## Ag5Sn (R32)
optB88-vdW results
DOS within ~0.2 eV of E_F: 0.278 states/eV per atom

## ZrNi₂Cu (No. 139)
LDA results
DOS within ~0.2 eV of E_F: 0.400 states/eV per atom
Fermi velocity averaged over the Fermi surface: 4.542 10⁵ m/s

## HfAgCu (No. 107)
sX-LDA results
DOS within ~0.2 eV of E_F: 0.366 states/eV per atom
Fermi velocity averaged over the Fermi surface: 4.294 10⁵ m/s

## TaMoW2 (Fm-3m), on the lattice of TaNbW2
LDA results
DOS within ~0.2 eV of E_F: 0.417 states/eV per atom

## Sc₃AlN (No. 65)
WC results
DOS within ~0.2 eV of E_F: 0.566 states/eV per atom

## LiAg₃ (No. 221)
HSE06 results
remark: doubtful
DOS within ~0.2 eV of E_F: 0.299 states/eV per atom
Fermi velocity averaged over the Fermi surface: 10.87 10⁵ m/s

## IrIn6 (P4/mmm)
mBEEF results
remark: doubtful
DOS within ~0.2 eV of E_F: 0.470 states/eV per atom

## ZrTiAg₂Cu₂In₂ (No. 115), with the lattice vectors of ZrTiPd₂Cu₂In₂
LDA results
DOS within ~0.2 eV of E_F: 0.428 states/eV per atom

## SrPd2Al (P63/mmc)
r2SCAN results
DOS within ~0.2 eV of E_F: 0.403 states/eV per atom

## Ru₂Al₃ (No. 139), [100] axis strained uniaxially by +1%
r2SCAN-L results
DOS within ~0.2 eV of E_F: 0.265 states/eV per atom
E(ε) − E(0): 1.101 meV atom⁻¹
uniaxial stress (tension positive): 2.450 GPa

## ZrV₂S₂Se₄ (No. 5)
r2SCAN+rVV10 results
DOS within ~0.2 eV of E_F: 0.411 states/eV per atom
spin polarization P close to the Fermi level: 70.12 %
polycrystalline shear modulus in the Voigt-Reuss-Hill approximation: 23.71 GPa
Hill-averaged Young's modulus: 59.10 GPa
largest single-site spin moment (m_max): 1.327 μ_B
Poisson's ratio (Hill): 0.246

## Ti₃Mo₂ (No. 166), ε_biax = -1% in the (0001) plane
HSE06 results
DOS within ~0.2 eV of E_F: 0.667 states/eV per atom
E(ε) − E(0): 3.360 meV atom⁻¹
mean in-plane stress (negative in compression): -3.573 GPa

## NbMoIr2Al4 (P-4m2)
HSE12s results
DOS within ~0.2 eV of E_F: 0.266 states/eV per atom

## Nb₅Fe (No. 123), +1.6% biaxial strain parallel to (001), zero out-of-plane strain
HSE06 results
DOS within ~0.2 eV of E_F: 0.865 states/eV per atom
spin polarization P close to the Fermi level: 2.75 %
largest single-site spin moment (m_max): 2.951 μ_B
E(ε) − E(0): 9.459 meV atom⁻¹
mean in-plane stress (negative in compression): 5.309 GPa

## Ti₂VB₂ (No. 127)
r2SCAN results
DOS within ~0.2 eV of E_F: 0.889 states/eV per atom

## rutile RuO₂, ε_biax = +2% in the (110) plane
HISS results
DOS within ~0.2 eV of E_F: 0.107 states/eV per atom

## CuAl2-type FeGe₂, +2.4% biaxial strain parallel to (110), zero out-of-plane strain
HSEsol results
DOS within ~0.2 eV of E_F: 0.249 states/eV per atom
spin polarization P close to the Fermi level: 32.17 %
largest single-site spin moment (m_max): 2.666 μ_B
E(ε) − E(0): 13.49 meV atom⁻¹
mean in-plane stress (negative in compression): 5.538 GPa
experimental value: unstrained FeGe2 (tetragonal Al2Cu type, I4/mcm): ordered moment = 1.2 μB (for Fe)

## Ca6PtAg (Amm2), +2.25% uniaxial strain along [010]
HSE06 results
DOS within ~0.2 eV of E_F: 0.597 states/eV per atom
E(ε) − E(0): 1.091 meV atom⁻¹
uniaxial stress (tension positive): 0.502 GPa

## NbSi3C4 (R3m)
HSE06 results
DOS within ~0.2 eV of E_F: 0.295 states/eV per atom

## Ti₃AuRh₂ (No. 123)
HSE06 results
DOS within ~0.2 eV of E_F: 0.412 states/eV per atom
spin polarization P close to the Fermi level: 6.70 %
largest single-site spin moment (m_max): 0.991 μ_B

## Pt₅AlSi (No. 123)
optB88-vdW results
DOS within ~0.2 eV of E_F: 0.483 states/eV per atom

## cubic ReO₃ (No. 221)
SOGGA results
DOS within ~0.2 eV of E_F: 0.216 states/eV per atom
Fermi velocity averaged over the Fermi surface: 8.843 10⁵ m/s
isotropically averaged Drude plasma energy: 5.775 eV
orientation-averaged ρλ product: 13.03 10⁻¹⁶ Ω m²
experimental value: plasma energy = 5.5 eV

## GeSi₅C₂ (No. 38), with the lattice vectors of SnSi₅C₂
r2SCAN results
DOS within ~0.2 eV of E_F: 0.187 states/eV per atom

## Ti₆AlSb₂ (No. 189), with the lattice vectors of Ti₆SnSb₂
HSE06 results
DOS within ~0.2 eV of E_F: 0.223 states/eV per atom

## HfCuIn (No. 186)
mBEEF results
DOS within ~0.2 eV of E_F: 0.239 states/eV per atom

## RhAg₄ (No. 87), [001] axis strained uniaxially by +1.2%
MS0 results
DOS within ~0.2 eV of E_F: 0.489 states/eV per atom
E(ε) − E(0): 0.533 meV atom⁻¹
uniaxial stress (tension positive): 0.998 GPa

## CaLaRu2Sn2 (P4mm), +4.5% biaxial strain in the (001) plane, other dimensions held
r2SCAN+SOC results
DOS within ~0.2 eV of E_F: 0.559 states/eV per atom
E(ε) − E(0): 57.97 meV atom⁻¹
mean in-plane stress (negative in compression): 7.690 GPa

## ThSi2-type YSi2 (I41/amd)
HISS results
DOS within ~0.2 eV of E_F: 0.262 states/eV per atom

## MoAs₂ (No. 12)
LDA results
DOS within ~0.2 eV of E_F: 0.370 states/eV per atom

## MnCo₅ (No. 189)
PBEsol results
remark: doubtful
DOS within ~0.2 eV of E_F: 1.207 states/eV per atom
spin polarization P close to the Fermi level: -12.42 %
polycrystalline shear modulus in the Voigt-Reuss-Hill approximation: 137.1 GPa
Hill-averaged Young's modulus: 340.4 GPa
elastic constant C11: 412.7 GPa
elastic constant C12: 137.3 GPa

## Pt₂Te (No. 194), [11̄00] axis strained uniaxially by +4.5%
BEEF-vdW results
DOS within ~0.2 eV of E_F: 0.511 states/eV per atom

## Sc₂TiCu₃ (No. 65)
PBEsol results
DOS within ~0.2 eV of E_F: 1.077 states/eV per atom
spin polarization P close to the Fermi level: 23.95 %
polycrystalline shear modulus in the Voigt-Reuss-Hill approximation: 32.82 GPa
Hill-averaged Young's modulus: 89.51 GPa
largest single-site spin moment (m_max): 0.429 μ_B
Poisson's ratio (Hill): 0.364